DFT-LDA run on Pb2Si3C3Sn2 (space group R3m) finished: unit cell dimension a = 3.205 Å, c-axis lattice parameter = 59.67 Å, volumetric mass density = 7.245 g/cm3, nearest-neighbor distance averaged over all atoms = 2.251 Å, shortest C–neighbor distance in the first coordination shell = 1.830 Å, d_max from C to its first coordination shell = 2.057 Å
PBE+D3(BJ) run on PbSnO₂ (space group #99), under uniaxial strain of +1% in the [001] direction finished: unit cell dimension a = 3.914 Å, c-axis lattice parameter = 4.907 Å, volumetric mass density = 7.905 g/cm3, nearest-neighbor distance averaged over all atoms = 2.256 Å, shortest Sn–neighbor distance in the first coordination shell = 2.221 Å, d_max from Sn to its first coordination shell = 2.221 Å
GGA-PBEsol run on Ru₅Cu₂Al₃ (space group #10), at 20 gigapascals finished: unit cell dimension a = 6.442 Å, unit-cell edge length b = 2.889 Å, c-axis lattice parameter = 6.455 Å, volumetric mass density = 9.860 g/cm3, nearest-neighbor distance averaged over all atoms = 2.486 Å, shortest Ru–neighbor distance in the first coordination shell = 2.481 Å
PBE+D3(BJ) run on trigonal Te (space group P3121), -1.6% biaxial strain in the (0001) plane finished: unit cell dimension a = 4.229 Å, c-axis lattice parameter = 6.028 Å, volumetric mass density = 6.809 g/cm3, nearest-neighbor distance averaged over all atoms = 2.914 Å, shortest Te–neighbor distance in the first coordination shell = 2.914 Å, d_max from Te to its first coordination shell = 2.914 Å; vs experiment: unstrained Te (P3221): a = 4.447, c = 5.915 Å (diffraction); unstrained Te (hexagonal-rhombohedral, metallic, P3121): density = 6.24 g/cm³
GGA-PBE run on TaTi₃C₄ (space group #221) finished: unit cell dimension a = 4.376 Å, volumetric mass density = 7.383 g/cm3, nearest-neighbor distance averaged over all atoms = 2.188 Å
GGA-PBE run on LiGaAsCl (space group #24), (010) plane strained biaxially by +2% finished: unit cell dimension a = 6.080 Å, unit-cell edge length b = 5.916 Å, c-axis lattice parameter = 10.74 Å, volumetric mass density = 3.216 g/cm3, nearest-neighbor distance averaged over all atoms = 2.429 Å, shortest Ga–neighbor distance in the first coordination shell = 2.393 Å
GGA-PBEsol run on orthorhombic NiSi (space group #62), (001) plane strained biaxially by -0.8% finished: unit cell dimension a = 5.076 Å, unit-cell edge length b = 3.325 Å, c-axis lattice parameter = 5.556 Å, volumetric mass density = 6.146 g/cm3, nearest-neighbor distance averaged over all atoms = 2.259 Å, shortest Si–neighbor distance in the first coordination shell = 2.259 Å; vs experiment: NiSi (Pnma): a = 5.173, b = 3.338, c = 5.605 Å (diffraction, on the paper's own axes); unstrained NiSi (B31 (MnP type), Pnma): density = 5.86 g/cm³
r²SCAN run on Na₄CuPdF₈ (space group #2), (001) plane strained biaxially by -1.2% finished: unit cell dimension a = 3.249 Å, unit-cell edge length b = 5.673 Å, c-axis lattice parameter = 9.437 Å, volumetric mass density = 3.961 g/cm3, nearest-neighbor distance averaged over all atoms = 2.025 Å, shortest F–neighbor distance in the first coordination shell = 1.899 Å
GGA-PBE run on ordered Cd₀.₅Zn₀.₅O (space group #160), (112̄0) plane strained biaxially by +1% finished: unit cell dimension a = 3.444 Å, c-axis lattice parameter = 17.40 Å, volumetric mass density = 5.909 g/cm3, nearest-neighbor distance averaged over all atoms = 2.054 Å, shortest Cd–neighbor distance in the first coordination shell = 2.198 Å, d_max from Cd to its first coordination shell = 2.238 Å
GGA-PBEsol run on Sr₂SnS₄ (space group #40), (010) plane strained biaxially by -1.2% finished: unit cell dimension a = 9.827 Å, unit-cell edge length b = 10.35 Å, c-axis lattice parameter = 7.122 Å, volumetric mass density = 3.870 g/cm3, nearest-neighbor distance averaged over all atoms = 2.531 Å, shortest S–neighbor distance in the first coordination shell = 2.390 Å; vs experiment: Sr2SnS4 (Ama2): a = 9.977, b = 10.311, c = 7.243 Å (powder X-ray diffraction, on the paper's own axes); unstrained Sr2SnS4 (orthorhombic): density = 3.76 g/cm³ (X-ray density)
GGA-PBEsol run on InTlBi₂ (space group #156), at 6 gigapascals finished: unit cell dimension a = 4.585 Å, c-axis lattice parameter = 7.532 Å, volumetric mass density = 8.926 g/cm3, nearest-neighbor distance averaged over all atoms = 2.805 Å, shortest Tl–neighbor distance in the first coordination shell = 2.827 Å, d_max from Tl to its first coordination shell = 2.840 Å
GGA-PBE run on Sc2InHf2N5 (space group R-3m) finished: unit cell dimension a = 3.236 Å, c-axis lattice parameter = 43.41 Å, volumetric mass density = 7.992 g/cm3, nearest-neighbor distance averaged over all atoms = 2.270 Å
GGA-PBEsol run on W4TaN5 (space group I4/m), at 3 GPa finished: unit cell dimension a = 7.078 Å, c-axis lattice parameter = 4.113 Å, volumetric mass density = 15.89 g/cm3, nearest-neighbor distance averaged over all atoms = 2.099 Å, mean distance d_avg of the 6 nearest atoms from the Ta site = 2.098 Å
GGA-PBE run on Na₂YAuCl₆ (space group #225), at 4 gigapascals finished: unit cell dimension a = 10.26 Å, volumetric mass density = 3.348 g/cm3, nearest-neighbor distance averaged over all atoms = 2.768 Å, shortest Cl–neighbor distance in the first coordination shell = 2.549 Å, d_max from Cl to its first coordination shell = 2.582 Å, volumetric change = -10.23 %
GGA-PBEsol run on RhCo (space group P-6m2), +1% biaxial strain in the (11-20) plane finished: unit cell dimension a = 2.635 Å, c-axis lattice parameter = 4.182 Å, volumetric mass density = 10.78 g/cm3, nearest-neighbor distance averaged over all atoms = 2.581 Å, shortest Rh–neighbor distance in the first coordination shell = 2.581 Å, d_max from Rh to its first coordination shell = 2.635 Å
GGA-PBEsol run on Ge2Sb2Te5 (space group Cm) finished: unit cell dimension a = 13.36 Å, unit-cell edge length b = 6.010 Å, c-axis lattice parameter = 9.436 Å, volumetric mass density = 6.333 g/cm3, nearest-neighbor distance averaged over all atoms = 2.849 Å, interaxial angle β in the conventional cell = 134.7 degrees; vs experiment: Ge2Sb2Te5 (trigonal, P-3m1): density = 6.441 g/cm³ (X-ray density)